Computed values

| compound | space group | experimental value | functional | result |
|---|---|---|---|---|
| HfSnSe2Te2 | Pm | - | r²SCAN+D3(BJ) | calculated density 6.662 g/cm^3; nearest-neighbor distance averaged over all atoms 2.735 Å; cell parameter a 6.604 Å; cell length b 3.834 Å; cell parameter along the c axis 6.992 Å; β (conventional cell) 90.27 ° |
| BaPd2Al | Pmmn | - | DFT (r2SCAN) | calculated density 6.550 g/cm^3; nearest-neighbor distance averaged over all atoms 2.760 Å; cell parameter a 4.330 Å; cell length b 7.013 Å; cell parameter along the c axis 6.297 Å; ⟨d⟩ from the Ba site to its 14 NNs 3.589 Å |
| SrGa2Ge2O8 | P-3 | - | DFT (r2SCAN) | calculated density 4.209 g/cm^3; nearest-neighbor distance averaged over all atoms 1.807 Å; cell parameter a 5.375 Å; cell parameter along the c axis 7.888 Å; average distance d_avg from Ga to the 4 nearest atoms 1.831 Å |
| Cu3InSb | P-6m2 | - | DFT (r2SCAN) | calculated density 8.158 g/cm^3; nearest-neighbor distance averaged over all atoms 2.554 Å; cell parameter a 4.345 Å; cell parameter along the c axis 5.319 Å; ⟨d⟩ from the Cu site to its 11 NNs 2.786 Å |
| Ba3Sr3O2S4 | Cm | - | hybrid DFT (HSE06) | calculated density 4.385 g/cm^3; nearest-neighbor distance averaged over all atoms 2.826 Å; cell parameter a 21.87 Å; cell length b 4.132 Å; cell parameter along the c axis 7.403 Å; β (conventional cell) 109.0 ° |
| NbIr2Cu | I4/mmm | - | DFT (r2SCAN) | calculated density 15.53 g/cm^3; nearest-neighbor distance averaged over all atoms 2.700 Å; cell parameter a 3.983 Å; cell parameter along the c axis 7.293 Å; ⟨d⟩ from the Nb site to its 12 NNs 2.739 Å |
| InAlBP3 | Cm | - | DFT (r2SCAN) | calculated density 3.651 g/cm^3; nearest-neighbor distance averaged over all atoms 2.153 Å; cell parameter a 12.44 Å; cell length b 3.680 Å; cell parameter along the c axis 5.419 Å; β (conventional cell) 115.7 ° |
| LiHSe (lithium hydrogen selenide) | Ama2 | - | DFT (PBEsol) | calculated density 2.725 g/cm^3; nearest-neighbor distance averaged over all atoms 1.855 Å; cell parameter a 6.378 Å; cell length b 5.902 Å; cell parameter along the c axis 5.629 Å; ⟨d⟩ from the Li site to its 4 NNs 2.590 Å |
| 1T-tantalum ditelluride | P-3m1 | TaTe2 (P-3m1): a = 3.7 Å (film, 1 layer, RHEED at room temperature); TaTe2 (monoclinic, C2/m): density = 9.4 g/cm³ (298 K) | r²SCAN+D3(BJ) | calculated density 8.891 g/cm^3; nearest-neighbor distance averaged over all atoms 2.788 Å; cell parameter a 3.696 Å; cell parameter along the c axis 6.884 Å; ⟨d⟩ from the Te site to its 3 NNs 2.788 Å |
| HfZr2Ti3Nb3Pd3 | Cmm2 | - | DFT (r2SCAN) | calculated density 8.570 g/cm^3; nearest-neighbor distance averaged over all atoms 2.810 Å; cell parameter a 4.636 Å; cell length b 13.91 Å; cell parameter along the c axis 6.626 Å; average distance d_avg from Hf to the 14 nearest atoms 3.061 Å |
| W2VSi2Ge | Cmmm | - | DFT (r2SCAN) | calculated density 10.63 g/cm^3; nearest-neighbor distance averaged over all atoms 2.510 Å; cell parameter a 3.281 Å; cell length b 4.467 Å; cell parameter along the c axis 11.67 Å; ⟨d⟩ from the W site to its 12 NNs 2.790 Å |
| CaZnGeH | P4/nmm | - | DFT (r2SCAN) | calculated density 4.554 g/cm^3; nearest-neighbor distance averaged over all atoms 2.427 Å; cell parameter a 4.031 Å; cell parameter along the c axis 8.037 Å; ⟨d⟩ from the Zn site to its 4 NNs 2.549 Å |
| LaLuCu2O2Te2 | P4mm | - | hybrid DFT (HSE06) | calculated density 7.794 g/cm^3; nearest-neighbor distance averaged over all atoms 2.469 Å; cell parameter a 4.052 Å; cell parameter along the c axis 9.451 Å; ⟨d⟩ from the Lu site to its 4 NNs 2.243 Å |
| LiCdAs | R-3m | - | r²SCAN+rVV10 | calculated density 5.026 g/cm^3; nearest-neighbor distance averaged over all atoms 2.637 Å; cell parameter a 4.368 Å; cell parameter along the c axis 23.31 Å; ⟨d⟩ from the Cd site to its 3 NNs 2.635 Å |
| Sr2CaS3 | P-3m1 | - | DFT (r2SCAN) | calculated density 3.298 g/cm^3; nearest-neighbor distance averaged over all atoms 2.951 Å; cell parameter a 4.196 Å; cell parameter along the c axis 10.29 Å; ⟨d⟩ from the S site to its 6 NNs 2.968 Å |
| ordered BaSe0.5S0.25Te0.25 | Pmmm | - | hybrid DFT (HSE06) | calculated density 4.815 g/cm^3; nearest-neighbor distance averaged over all atoms 3.281 Å; cell parameter a 4.700 Å; cell length b 6.718 Å; cell parameter along the c axis 9.469 Å; average distance d_avg from Se to the 6 nearest atoms 3.345 Å |
| CaBeSi2N4 | I-4 | - | DFT (r2SCAN) | calculated density 3.240 g/cm^3; nearest-neighbor distance averaged over all atoms 1.832 Å; cell parameter a 4.668 Å; cell parameter along the c axis 7.589 Å; ⟨d⟩ from the Be site to its 4 NNs 1.940 Å |
| CuAl2SbSe2 | I-4m2 | - | DFT (r2SCAN) | calculated density 4.553 g/cm^3; nearest-neighbor distance averaged over all atoms 2.477 Å; cell parameter a 4.102 Å; cell parameter along the c axis 17.22 Å; ⟨d⟩ from the Sb site to its 4 NNs 2.611 Å |
| ordered AlP0.25As0.5Sb0.25 | I-4 | - | DFT (r2SCAN) | calculated density 3.588 g/cm^3; nearest-neighbor distance averaged over all atoms 2.450 Å; cell parameter a 5.752 Å; cell parameter along the c axis 11.49 Å; ⟨d⟩ from the Al site to its 4 NNs 2.492 Å |
| SnTe (tin(II) telluride) | R3m | SnTe (NaCl structure, Fm-3m): density = 6.51 g/cm³ | DFT (PBEsol) | calculated density 6.568 g/cm^3; cell parameter a 4.448 Å; cell parameter along the c axis 10.90 Å |
| Cd2Zn3S4Se | I-4m2 | - | DFT (r2SCAN) | calculated density 4.671 g/cm^3; nearest-neighbor distance averaged over all atoms 2.417 Å; cell parameter a 3.958 Å; cell parameter along the c axis 28.51 Å; ⟨d⟩ from the Cd site to its 4 NNs 2.572 Å |
| NbRuCuAl | F-43m | - | DFT (r2SCAN) | calculated density 8.191 g/cm^3; nearest-neighbor distance averaged over all atoms 2.656 Å; cell parameter a 6.133 Å; ⟨d⟩ from the Ru site to its 8 NNs 2.656 Å |
| Zr5CN4 | P-6m2 | - | DFT (r2SCAN) | calculated density 6.920 g/cm^3; nearest-neighbor distance averaged over all atoms 2.316 Å; cell parameter a 3.161 Å; cell parameter along the c axis 14.54 Å; ⟨d⟩ from the Zr site to its 6 NNs 2.333 Å |
| Rb3K3OS2 | Fmm2 | - | DFT (r2SCAN) | calculated density 2.884 g/cm^3; nearest-neighbor distance averaged over all atoms 2.726 Å; cell parameter a 10.05 Å; cell length b 10.23 Å; cell parameter along the c axis 10.17 Å; ⟨d⟩ from the S site to its 12 NNs 3.589 Å |